Computed values

| formula | space group | case | theory | remark | result | observed |
|---|---|---|---|---|---|---|
| ordered Cs₀.₅K₀.₅InO | Cm | - | HSE06 | - | lattice constant a 13.92 Å; lattice constant b 3.571 Å; lattice constant c 6.549 Å; density 4.578 g/cm³; mean distance to the nearest neighbour 2.434 Å; β of the conventional cell 104.9 ° | - |
| MgBr₂ | R3̄m | - | PBEsol+D3(BJ) | - | lowest optical phonon at the zone centre (negative if imaginary) 97.06 cm⁻¹ | - |
| ZrSSe | P2₁/m | -1.5% biaxial strain parallel to (100) | HSE06+D3 | - | longest distance from Se to its first shell of neighbours 2.680 Å; strain normal to the (100) plane 0.578 % | - |
| Mo₃STe₅ | P3m1 | - | vdW-DF3-opt2 | - | volume 24.1 Å³/atom | - |
| BiCd₄Na₂K₂As₃ | I4mm | - | LAK | doubtful: it includes the strain energy of another functional's geometry | energy of formation -0.41 eV/atom | - |
| AlNiMoTa | F4̄3m | - | EAM (force field) | - | lowest optical phonon at the zone centre (negative if imaginary) 154.4 cm⁻¹ | - |
| ordered Ga₀.₅Al₀.₅P₀.₇₅Sb₀.₂₅ | R3m | +2.25% [0001]/[11̄00] shear strain | GW (G0W0 from HSE06) | - | theoretical smallest direct gap 1.303 eV | - |
| BeZn2S2Se | I-4m2 | - | SOGGA | - | lowest optical phonon at the zone centre (negative if imaginary) 72.36 cm⁻¹; mean electronic relative permittivity 6.306; long-wavelength refractive index (mean over directions) 2.511; birefringence (extraordinary less ordinary index) 0.006 | - |
| CuPt | Pmma | - | PBEsol+SOC | - | theoretical band gap 0.00 eV | - |
| CdSr₂I₆ | P3̄1m | - | rVV10 | - | lowest optical phonon at the zone centre (negative if imaginary) 12.82 cm⁻¹ | - |
| zinc-blende AlP | F4̄3m | - | PET-OMat-S+D3(BJ) (machine-learned potential) | - | mean lattice thermal conductivity at 300 K 93.12 W/(m K); mean lattice thermal conductivity at 300 K with a single isotope of each element 93.12 W/(m K) | thermal conductivity = 0.9 W/(cm K) (300 K) |
| In4P2AsSb | P3m1 | -3% biaxial strain in the (0001) plane | PBEsol | - | energy relative to the unstrained cell 19.10 meV/atom; mean in-plane stress, positive in tension -3.711 GPa | - |
| Zn3WN4 | I-42m | - | r2SCAN | - | theoretical band gap 2.46 eV | Zn3WN4 (Pmn21): band gap = 4.0 eV (powder, diffuse reflectance) |
| ordered In₀.₇₅Ga₀.₂₅ | Pm3̄m | - | WC | doubtful | mean Fermi velocity 11.20 10⁵ m/s | - |
| Mn2C | I4/mcm | - | HSE06 | doubtful: it relaxed to a cell whose proportions differ from the given one's by over 8% | lowest optical phonon at the zone centre (negative if imaginary) -106.8 cm⁻¹ | - |
| MgPbSn2Te4 | P2/m | +4.5% biaxial strain in the (001) plane | r2SCAN | - | longest distance from Pb to its first shell of neighbours 3.248 Å; strain normal to the (001) plane -4.352 % | - |
| Hg₂ZnSeTe₂ | P3m1 | - | PBEsol | - | shear modulus (Hill average) 16.43 GPa; Young's modulus (Hill average) 44.14 GPa; elastic constant C11 72.11 GPa; elastic constant C12 35.17 GPa; elastic constant C13 31.92 GPa; elastic constant C33 81.06 GPa | - |
| SnCu₂MgOSe₃ | Cm | - | PBEsol | - | lowest optical phonon at the zone centre (negative if imaginary) 51.76 cm⁻¹ | - |
| SnGa | P6̄m2 | - | PBEsol | - | theoretical band gap 0.00 eV | - |
| CsCdCl3 | P63/mmc | - | PBEsol | - | volume 29.6 Å³/atom | CsCdCl3 (Pm-3m): volume = 28.12 Å³/atom (diffraction) |
| ordered Ba₀.₅Sr₀.₅Al₂ | Imm2 | - | PBEsol | - | density of states within about 0.2 eV of the Fermi level 0.175 states/eV per atom; shear modulus (Hill average) 35.16 GPa; Young's modulus (Hill average) 83.30 GPa; Drude plasma energy (mean over directions) 2.290 eV; resistivity times mean free path, ρλ (mean over directions) 53.12 10⁻¹⁶ Ω m²; Poisson's ratio (Hill average) 0.185 | - |
| TiZr₃O | Pm3̄m | - | PBEsol | - | Drude plasma energy (mean over directions) 4.421 eV; resistivity times mean free path, ρλ (mean over directions) 10.35 10⁻¹⁶ Ω m²; Poisson's ratio (Hill average) 0.281; longitudinal speed of sound in a polycrystal 6.120 km/s; transverse speed of sound in a polycrystal 3.375 km/s; elastic Debye temperature 432.3 K | - |
| Y₂Se₂Te | Immm | - | r2SCAN | doubtful | hole mass (harmonic mean over directions) 0.585 m_e | - |
| Ac₂LaNa₃Te₆ | C2/m | - | TM | - | energy of mixing from NaAcTe2 and NaLaTe2 in the R-3m structure 2.455 meV/atom | - |